r²SCAN run on O₄SbTa [Pc] finished: r2SCAN Eg w/o SOC = 2.73 eV [expt.: O4SbTa (Pna21): band gap = 3.7 eV (powder, diffuse reflectance)]
r²SCAN run on AgZnZr [P6₃/mmc] finished: ε″ (interband, 3 eV) = 8.5, ε″ (interband, 5 eV) = 7.2